Formula  Space group  System  Method  Result  measured
ordered Ba0.75Sr0.25Si2  No. 155  point defect Ge_Si (site 2 of 2), 1 in 16  GGA-PBEsol  unit cell dimension a 9.398 Å; c-axis length 11.55 Å; average distance from the impurity site to the 3 nearest atoms 2.503 Å; change in cell volume per atom 0.635 %  -
ordered Hf0.75Zr0.25Se2  No. 164  point defect I_Se (site 1 of 4), 12.5% I  PBE+D3(BJ)  unit cell dimension a 3.724 Å; c-axis length 24.80 Å; average distance from the impurity site to the 3 nearest atoms 2.942 Å; change in cell volume per atom 2.286 %  -
rutile GeO2  -  -  GGA-PBE  unit cell dimension a 4.487 Å; c-axis length 2.905 Å  a = 4.396 Å (298 K, X-ray powder diffraction)
ordered ZnS0.5Se0.5  No. 156  -  GGA-PBEsol  unit cell dimension a 3.878 Å; c-axis length 6.375 Å  -
zinc-blende AlP  -  -  r2SCAN meta-GGA  unit cell dimension a 5.472 Å; crystallographic density Dx 2.349 g cm⁻³; average nearest-neighbor distance 2.370 Å; mean separation ⟨d⟩ between aluminum and its 4 closest neighbors 2.370 Å  a = 5.463 Å (zincblende, 300 K), density = 2.38 g/cm³ (298 K)
ordered Mg0.5Zn0.5O  No. 156  -  DFT-LDA  unit cell dimension a 3.230 Å; c-axis length 20.30 Å  -
Cs2PtH3F3  Fmm2  -  r2SCAN meta-GGA  unit cell dimension a 8.464 Å; length of lattice vector b 9.287 Å; c-axis length 8.908 Å; crystallographic density Dx 4.941 g cm⁻³; average nearest-neighbor distance 2.069 Å; smallest interatomic separation 1.539 Å  -
YGa2  No. 191  point defect Sn_Ga, 12.5% Sn  GGA-PBE  unit cell dimension a 4.293 Å; c-axis length 4.114 Å; average distance from the impurity site to the 3 nearest atoms 2.604 Å; change in cell volume per atom 2.953 %  -
Li3Ag  No. 194  -  GGA-PBEsol  unit cell dimension a 5.707 Å; c-axis length 4.634 Å; crystallographic density Dx 3.270 g cm⁻³; average nearest-neighbor distance 2.766 Å; smallest interatomic separation 2.752 Å  -
Hf2TiVO8  No. 10  -  GGA-PBEsol  unit cell dimension a 4.675 Å; length of lattice vector b 3.086 Å; c-axis length 9.351 Å  -
CrOCl  -  isolated sheet  GGA-PBEsol  unit cell dimension a 3.160 Å; length of lattice vector b 3.834 Å; out-of-plane distance between the outermost atoms 5.041 Å  -
ReWS4  Pm  -  PBE+D3(BJ)  unit cell dimension a 5.454 Å; length of lattice vector b 3.129 Å; c-axis length 6.296 Å; crystallographic density Dx 8.040 g cm⁻³; average nearest-neighbor distance 2.391 Å; β angle of the conventional unit cell 106.7 °  -
Pt3PdGe2Si2  No. 6  point defect Al_Ge (next to 2 Ge, 2 Pd and 4 Pt), 12.5% Al  r2SCAN meta-GGA  unit cell dimension a 5.664 Å; length of lattice vector b 3.616 Å; c-axis length 6.115 Å; average distance from the impurity site to the 8 nearest atoms 2.660 Å; change in cell volume per atom -0.458 %  -
ordered Cd0.5Zn0.5Se  No. 156  -  GGA-PBEsol  unit cell dimension a 4.128 Å; c-axis length 13.69 Å  -
ordered Sc0.25Al0.75N  No. 6  point defect Si_N (site 2 of 4), 25% Si  GGA-PBEsol  unit cell dimension a 5.805 Å; length of lattice vector b 3.174 Å; c-axis length 5.892 Å; average distance from the impurity site to the 4 nearest atoms 2.434 Å; change in cell volume per atom 18.96 %  -
Ta4W2CN5  No. 6  -  r2SCAN meta-GGA  unit cell dimension a 5.237 Å; length of lattice vector b 2.901 Å; c-axis length 8.952 Å  -
VTaC2  P-6  -  GGA-PBEsol  unit cell dimension a 5.146 Å; c-axis length 5.799 Å; crystallographic density Dx 9.586 g cm⁻³; average nearest-neighbor distance 2.041 Å; mean separation ⟨d⟩ between tantalum and its 6 closest neighbors 2.186 Å  -
Heusler TiCo2Sn  No. 225  -  GGA-PBEsol  unit cell dimension a 6.004 Å; crystallographic density Dx 8.731 g cm⁻³; average nearest-neighbor distance 2.600 Å; smallest interatomic separation 2.600 Å  a = 6.07 Å (L2_1), density = 8.49 g/cm³ (AlCu2Mn type, X-ray density)
Nb4RuAlC2  No. 164  point defect B_C (site 1 of 3), 25% B  r2SCAN meta-GGA  unit cell dimension a 3.099 Å; c-axis length 27.48 Å; average distance from the impurity site to the 6 nearest atoms 2.240 Å; change in cell volume per atom 0.842 %  -
WTiSe2Te2  No. 156  -  rev-vdW-DF2  unit cell dimension a 3.492 Å; c-axis length 13.43 Å  -
Zr2Ni  No. 140  -  DFT-LDA  unit cell dimension a 6.368 Å; c-axis length 5.092 Å  a = 6.509, c = 5.259 Å (303 K, powder XRD)
NaZn4As3  R-3m  Li substituting for Zn (4-fold site), 25% Li  GGA-PBEsol  unit cell dimension a 4.069 Å; average distance from the impurity site to the 4 nearest atoms 2.535 Å; change in cell volume per atom -2.509 %  -
VAs  No. 194  -  GGA-PBEsol  unit cell dimension a 3.225 Å; c-axis length 6.540 Å; crystallographic density Dx 7.094 g cm⁻³; average nearest-neighbor distance 2.478 Å; mean separation ⟨d⟩ between arsenic and its 6 closest neighbors 2.478 Å  VAs (Pnma): density = 6.28 g/cm³
Cs4HFI2  No. 65  point defect O_F, 1 in 4  GGA-PBE  unit cell dimension a 12.44 Å; length of lattice vector b 13.04 Å; c-axis length 4.334 Å; average distance from the impurity site to the 4 nearest atoms 3.034 Å; change in cell volume per atom 0.504 %  -
CdZn2S2Se  No. 44  -  GGA-PBEsol  unit cell dimension a 3.928 Å; length of lattice vector b 3.958 Å; c-axis length 16.97 Å  -
KHg2  No. 74  -  r2SCAN meta-GGA  unit cell dimension a 5.228 Å; length of lattice vector b 8.020 Å; c-axis length 9.018 Å  a = 5.16, b = 8.1, c = 8.77 Å (diffraction, on the paper's own axes)
CaF2  Fm-3m  Cl substituting for F, 1 in 32  r2SCAN meta-GGA  unit cell dimension a 5.492 Å; average distance from the impurity site to the 4 nearest atoms 2.603 Å; change in cell volume per atom 2.935 %  -
trigonal Se  P3121  As substituting for Se, 1 in 27  r2SCAN+D3(BJ)  unit cell dimension a 4.260 Å; c-axis length 5.034 Å; average distance from the impurity site to the 2 nearest atoms 2.421 Å; change in cell volume per atom -3.171 %  -
CoNiAl2  No. 123  point defect Pt_Co, 12.5% Pt  GGA-PBEsol  unit cell dimension a 2.838 Å; c-axis length 5.817 Å; average distance from the impurity site to the 8 nearest atoms 2.542 Å; change in cell volume per atom 1.869 %  -
ZnO  I4/mmm  under -0.8% of biaxial strain in the (001) plane  GGA-PBEsol  unit cell dimension a 2.998 Å; c-axis length 4.316 Å  -
HfZr2N3  No. 11  -  GGA-PBEsol  unit cell dimension a 4.534 Å; length of lattice vector b 4.535 Å; c-axis length 7.167 Å  -
InVC2  No. 186  -  GGA-PBEsol  unit cell dimension a 3.413 Å; c-axis length 10.78 Å; crystallographic density Dx 5.794 g cm⁻³; average nearest-neighbor distance 1.943 Å; smallest interatomic separation 1.794 Å  -